Computed values

Compound  Space group  System  Functional  Result  observed
Al6CuPt2  P-3m1, trigonal  -  PET-OMAD-S (machine-learned potential)  V/N 17 Å³/atom  -
CuSrLiClF5  P1, triclinic  -  HISS  largest local magnetic moment (spin contribution) 1.266 μ_B; E_mix (ref. LiSrCuF6 and LiSrCuCl6, both P312) 11.16 meV per atom  -
Li2K2SSe  P4mm, tetragonal  -  r2SCAN+SOC  V/N 23 Å³/atom  -
GaInCu2Te4  I-42m, tetragonal  -  N12  V/N 28 Å³/atom  -
cubic Laves phase Co2Zr  -  -1.6% uniaxial strain along [001]  LDA  V/N 13 Å³/atom  unstrained Co2Zr (Fd-3m): volume = 13.89 Å³/atom (diffraction)
AlGa3Ir4  P4/mmm, tetragonal  -  PBEsol  bulk elastic modulus 244 GPa  -
Ba2AgAs  R-3m  on the lattice of Ba2AgP  DD-RSH-CAM  calculated minimum direct band gap 1.151 eV  -
PtAg  P4/nmm, tetragonal  2 + 2 superlattice  PBEsol  c-axis resistivity–mean free path product 17.21 10⁻¹⁶ Ω m²  -
half-Heusler BiMgCu  -  at 3 GPa  PBEsol  lowest Γ-point phonon frequency excluding acoustic modes (imaginary reported as negative) 156.0 cm-1  -
Al3CuRh2W2  P4mm, tetragonal  -  LAK  V/N 15 Å³/atom  -
LaMg2As2  P-3m1, trigonal  -  PET-OMat-S (machine-learned potential)  G_Hill 35.72 GPa; Hill-averaged Young's modulus 90.08 GPa; elastic stiffness c11 106.2 GPa; elastic stiffness c12 33.93 GPa; elastic stiffness c13 45.15 GPa; elastic stiffness c33 104.7 GPa  -
SnHfS3Se  Cm, monoclinic  -  HISS  calculated minimum direct band gap 2.328 eV  -